DFT results

Crystal & Space group & Method & Calculated band gap [eV] & expt. \\
\hline
Cs3InBi2 & Ibam & G0W0 with spin-orbit coupling & 0.58 & - \\
Zn3WN4 & No. 31 & HSE06 & 3.85 & band gap 4.0 eV (powder, diffuse reflectance) \\
Be2AlPN4 & No. 82 & HSE06 & 4.90 & - \\
YCu2O4 & C2/c & r²SCAN+U & 0.78 & - \\
tetrafluorophosphorane & No. 63 & r²SCAN+rVV10 & 8.28 & - \\
Nb2Ge & Cmce & r2SCAN & 0.00 & Nb2Ge (phase not stated): band gap 0 eV (a metal, no gap) \\
Sn3Te2Se & No. 62 & r²SCAN+rVV10 & 0.51 & - \\
sodium tetrasulfide & No. 122 & DD-r²SCANH & 3.80 & - \\
TaW & No. 74 & r2SCAN & 0.00 & - \\
TlAlSe3 & Cc & DD-r²SCANH with spin-orbit coupling & 1.52 & - \\
Sc2Ti3O9 & No. 36 & r2SCAN & 3.26 & - \\
CsIn2Sb2 & Immm & r²SCAN+rVV10 & 0.00 & - \\